Computed values

With GGA-PBEsol, we obtain for cubic MnK2F6 (keeping the Rb2MnF6 lattice) a largest spin moment on one atom of 2.701 μB.
With GGA-PBEsol, we obtain for wurtzite InP [P63mc] (under uniaxial strain of -0.8% in the [1-100] direction) a lattice constant a of 4.128 Å, a lattice constant c of 6.818 Å, a density of 4.785 g/cm³, a mean distance to the nearest neighbour of 2.537 Å, a shortest distance from P to its first shell of neighbours of 2.537 Å and a longest distance from P to its first shell of neighbours of 2.550 Å. Measurements on InP (P63mc) find a = 4.142, c = 6.801 Å (nanostructure, X-ray diffraction). Measurements on unstrained InP (cubic, F-43m) find a density of 4.79 g/cm³.
Calculations on rhombohedral Sb5Ga2N7 [R3m] with GGA-PBEsol yield a volume of 17.5 Å³/atom.
Calculations on rhombohedral Nb2LiNaO6 [R3] (-1% biaxial strain parallel to (0001)) with GGA-PBEsol yield a strain normal to the (0001) plane of 0.632 %.
Calculations on monoclinic Hg4S3Se [Pm] with PET-OMAD-S (machine-learned potential) yield a formation energy of -0.19 eV/atom.
With vdW-DF, we obtain for trigonal NiAgCo [P3m1] (under uniaxial strain of -1.5% in the [0001] direction) (remark: doubtful) a volume of 14.1 Å³/atom.
With PW91, we obtain for hexagonal MoNbN2 [P-6m2] (remark: without LO-TO splitting) a highest zone-center phonon frequency of 619 cm-1.
Calculations on trigonal Cd2SSe [P3m1] (+1.5% biaxial strain parallel to (0001)) with SevenNet-l3i5 (machine-learned potential) yield an energy relative to the unstrained cell of 3.100 meV/atom and a mean in-plane stress, positive in tension of 1.171 GPa.
With GFN1-xTB (tight binding), we obtain for Be4Se3S [P-43m] (-1% biaxial strain in the (111) plane) a volume of 16.1 Å³/atom.
With r²SCAN, we obtain for huntite-type Fe3LaB4O12 (+1.5% biaxial strain parallel to (0001)) (remark: not the ground state) a lattice constant a of 9.793 Å, a lattice constant c of 7.508 Å, a density of 4.327 g/cm³, a mean distance to the nearest neighbour of 1.524 Å, a shortest distance from B to its first shell of neighbours of 1.377 Å and a longest distance from B to its first shell of neighbours of 1.392 Å. As measured, unstrained Fe3LaB4O12 (R32) has a = 9.592, c = 7.597 Å (diffraction).
With rigid-ion Morse (force field), we obtain for rhombohedral ScLiO2 [R-3m] an elastic constant C44 of 30.62 GPa, a highest zone-centre vibration of the computed cell of 708.7 cm⁻¹, a Poisson's ratio (Hill average) of 0.316, a longitudinal speed of sound in a polycrystal of 7.510 km/s, a transverse speed of sound in a polycrystal of 3.892 km/s and an elastic Debye temperature of 598.2 K.
Calculations on tetragonal TiHf2N2O [I4/mmm] (external pressure of 16 GPa) with GGA-PBEsol yield a lattice constant a of 3.081 Å, a lattice constant c of 12.94 Å, a density of 12.13 g/cm³, a mean distance to the nearest neighbour of 2.134 Å, a shortest distance from N to its first shell of neighbours of 2.120 Å and a longest distance from N to its first shell of neighbours of 2.200 Å.